[PBE] HfKLaO6Ti in F-43m: calculated band gap = 2.4 eV
[RPBE] Al5CoNi2Ru in Pmm2: calculated band gap = 0.0 eV
[HSE03] TiO2 in P42/nmc: calculated band gap = 3.7 eV; vs measured: TiO2 (tetragonal): band gap = 3.05 eV
[HSE06] Cl6NaPb2Rb in P4/mmm: calculated band gap = 2.4 eV
[PBE0@PBE] In3GaSe4 in P3m1, +2% uniaxial strain along [1-100]: calculated band gap = 1.5 eV
[PBE0@PBE] AlGaO3 in Cm, +1.5% biaxial strain in the (001) plane, other dimensions held: calculated band gap = 5.5 eV; vs measured: AlGaO3 (alloy, R-3c): band gap = 6.45 eV (film, XPS energy-loss onset)
[HSE06@PBE] 8H-SiC in P63mc, +2% biaxial strain in the (0001) plane: calculated band gap = 2.6 eV; vs measured: unstrained SiC (8H, P63mc): band gap = 2.86 eV (indirect, exciton gap)
[r²SCAN] N2NaNb in R-3m, +2% uniaxial strain along [1-100], other dimensions held: calculated band gap = 1.3 eV
[PBE] PbSi5C6 in P3m1 (remark: doubtful: the gap is so narrow that the bands may be crossed or inverted): calculated band gap = 0.1 eV
[HSE03] SnNiBr4, sheet: calculated band gap = 1.8 eV
[HSE06@PBE] I3Sb in P6_3: calculated band gap = 2.3 eV; vs measured: I3Sb (R-3): band gap = 2.3 eV
[r²SCAN] PbCd5S2Se4 in Cm, +1.5% uniaxial strain along [010]: calculated band gap = 1.1 eV
[PBEsol] AlBNP in R3m: calculated band gap = 0.0 eV
[PBE] Al6TaW in P4/mmm: calculated band gap = 0.0 eV
[WC] Ga2InN6Sc3 in P3m1, -3.6% biaxial strain in the (0001) plane: calculated band gap = 0.7 eV
[HSE06] CoLiO2 in P6_3mc: calculated band gap = 4.1 eV
[PBE] CsInNb2O7 in P4/mmm (remark: doubtful: the gap is so narrow that the bands may be crossed or inverted): calculated band gap = 0.1 eV
[r²SCAN] FeNi4Pt in P3m1: calculated band gap = 0.0 eV
[PBEsol0] AlAs3GaIn in P3m1: calculated band gap = 1.4 eV
[HSE06] AuBr in Fm-3m: calculated band gap = 0.0 eV
[r²SCAN] CrN2Ti in P4/mmm, +2.4% uniaxial strain along [001]: calculated band gap = 0.0 eV
[PBE+D3(BJ)] S3Se5Ti3W in Pm, +2.25% biaxial strain in the (001) plane: calculated band gap = 0.0 eV
[HSEsol] O3SrTi in Amm2, at 3 GPa: calculated band gap = 3.3 eV; vs measured: O3SrTi (Pm-3m) at ambient pressure: band gap = 3.1 eV (powder, diffuse reflectance)
[PBEsol] Sc5AlN6 in C2/m, +1% uniaxial strain along [100], other dimensions held (remark: doubtful: the gap is so narrow that the bands may be crossed or inverted): calculated band gap = 0.1 eV
[PBEsol] Al2NAs in Cm: calculated band gap = 0.0 eV
[PBEsol] AsIn6P5 in Cm, -1% uniaxial strain along [001]: calculated band gap = 0.4 eV
[HSE06] Ba8H2OP4 in I4/mmm, on the lattice of Ba8As4OH2: calculated band gap = 1.3 eV
[r²SCAN] HfO4W in Pnc2: calculated band gap = 0.0 eV
[PBE+U+D3] Cd2GeO6Sn in R3, on the lattice of Cu2SnGeO6: calculated band gap = 1.6 eV
[WC] ordered LiI0.75Cl0.25 in Pm-3m: calculated band gap = 4.2 eV
[GW (G₀W₀@LDA)] ordered Sn0.5Ge0.5O2 in Cmmm: calculated band gap = 2.3 eV
[LDA] Ba2NbSnO6 in P4/mmm: calculated band gap = 0.0 eV